Calculated properties

With DFT (r2SCAN), we obtain for MoW6Nb (No. 123) a volume of 16.1 Å³ per atom.

Calculations on LaAgF4 (P4/mmm) with DFT (r2SCAN) yield a volume of 15.9 Å³ per atom.

Calculations on Al4SrBaS8 (No. 21) with hybrid DFT (HSE06) yield a volume of 24.8 Å³ per atom.

Calculations on CdSiP2 (No. 122) (+1.5% (001) biaxial strain) with OFR2 yield a volume of 21.3 Å³ per atom.

With HSE06+D3(BJ), we obtain for SbS3 (No. 63) a volume of 20.5 Å³ per atom.

With DFT-PBEsol, we obtain for RuSrBa2O6 (No. 225) a volume of 15.3 Å³ per atom.

With DFT (r2SCAN), we obtain for C14 Co2Ta (No. 194) (+3% uniaxial deformation along [11-20]) a volume of 12.5 Å³ per atom. Experiment gives unstrained Co2Ta (Fd-3m) a volume of 12.59 Å³/atom (diffraction).

Calculations on NbWS2Se2 (P-3m1) with DFT (LDA) yield a volume of 19.0 Å³ per atom.

Calculations on Ca2Ir4InGe3 (P-4m2) (-1.2% uniaxial strain along [001]) with HISS yield a volume of 18.4 Å³ per atom.

With DFT (r2SCAN), we obtain for CaBaNH (No. 186) a volume of 19.3 Å³ per atom.

With DFT-PBEsol, we obtain for Pd9Mn7 (No. 139) (+2.4% (110) biaxial strain) (remark: not the ground state) a volume of 14.8 Å³ per atom.

With hybrid DFT (HSE06), we obtain for Zr2Fe8SiGe3 (Amm2) (spins ferromagnetic) a volume of 14.6 Å³ per atom.